With MACE-MPA-0 (machine-learned potential), we obtain for Sc2O2Se [P-3m1, No. 164] a V/N of 14.6 Å³/atom.
With r2SCAN, we obtain for AlBP2 [P3m1, No. 156] a V/N of 16.0 Å³/atom.
With PET-OMAD-S (machine-learned potential), we obtain for Al2Cu2Zn2ZrHf [P-4m2, No. 115] a V/N of 15.3 Å³/atom.
Calculations on CaNa2GeCl6 [R3, No. 146] with PBEsol yield a V/N of 25.3 Å³/atom.
With TM, we obtain for RbCsAg3AuP2 [Cm] a V/N of 30.9 Å³/atom.
With PET-OMat-S (machine-learned potential), we obtain for VRh2Pt [Ama2] a V/N of 14.1 Å³/atom.
With r2SCAN, we obtain for NaCN [Pnma, No. 62] a V/N of 26.4 Å³/atom.
With MS-B86bl, we obtain for Zr2YN3 [I4/mmm, No. 139] a V/N of 12.9 Å³/atom.
With HSE06, we obtain for ordered Ag2Te0.5Se2.5 [I4/m, No. 87] a V/N of 21.9 Å³/atom.
Calculations on Li2GeMoN4 [I-4, No. 82] (+2% biaxial strain parallel to (001)) with PBEsol yield a V/N of 12.0 Å³/atom.
Calculations on W (under uniaxial strain of +0.5% in the [111] direction) with PET-OMat-S (machine-learned potential) yield a V/N of 16.2 Å³/atom. In experiments on unstrained W (Im-3m), the volume is 15.85 Å³/atom (298 K, diffraction).
With PBEsol, we obtain for Na3HF2 [P-3m1, No. 164] a V/N of 12.8 Å³/atom.
Calculations on ordered Hf0.25Zr0.75Pt2 [Immm, No. 71] with PET-OMAD-S (machine-learned potential) yield a V/N of 17.0 Å³/atom.
Calculations on Zr2NaPTe2 [R-3m, No. 166] with MACE-MPA-0 (machine-learned potential) yield a V/N of 24.3 Å³/atom.
Calculations on ordered Zr0.5Ti1.5N [Amm2, No. 38] with r2SCAN yield a V/N of 13.2 Å³/atom.
Calculations on Cd2ZnS2Te [P3m1] with Stillinger-Weber (force field) yield a V/N of 25.7 Å³/atom.
Calculations on Cu3Co2Pt [P-6m2, No. 187] with MACE-MPA-0 (machine-learned potential) yield a V/N of 12.5 Å³/atom.
Calculations on PtSn2S3Se3 [Cm, No. 8] with vdW-DF2 yield a V/N of 26.1 Å³/atom.
Calculations on HfScS [P4/nmm, No. 129] with PBEsol yield a V/N of 19.2 Å³/atom.
Calculations on LiCs2SbBr6 [Fm-3m, No. 225] with LDA yield a V/N of 31.0 Å³/atom.
With PBEsol, we obtain for Pt3Fe2Mn [P2/m, No. 10] (remark: not the ground state) a V/N of 13.7 Å³/atom.
Calculations on AuIr3 [Cmmm, No. 65] with r2SCAN yield a V/N of 14.9 Å³/atom.
With HSE12s, we obtain for HgZnSi2Bi4 [I-4] a V/N of 32.1 Å³/atom.
With PBEsol, we obtain for Y2CN2O2 [P-3m1, No. 164] a V/N of 13.7 Å³/atom.
Calculations on PbCl4 [C2/c] (at 3 GPa) with PET-MAD-S 1.6+D3(BJ) (machine-learned potential) yield a V/N of 25.3 Å³/atom.
Calculations on Zn2GaGe [R3m, No. 160] with PBEsol yield a V/N of 17.6 Å³/atom.
Calculations on CuBC4N4 [P-43m, No. 215] with MACE-MPA-0 (machine-learned potential) yield a V/N of 15.4 Å³/atom.
With PET-OMAD-S (machine-learned potential), we obtain for Al2GaPAs2 [Imm2, No. 44] a V/N of 22.0 Å³/atom.
Calculations on ZrS2Br2 [C2/m, No. 12] (+1% biaxial strain parallel to (001)) with r2SCAN+D3(BJ)-ATM yield a V/N of 27.0 Å³/atom.
With BEEF-vdW, we obtain for MoKCs2F6 [Fm-3m, No. 225] a V/N of 21.3 Å³/atom.
Calculations on BiBa2KO [P4/mmm, No. 123] with BLYP+D3 yield a V/N of 32.6 Å³/atom.
Calculations on HfTeH2 [R-3m, No. 166] with HSE06+D3(BJ) yield a V/N of 13.6 Å³/atom.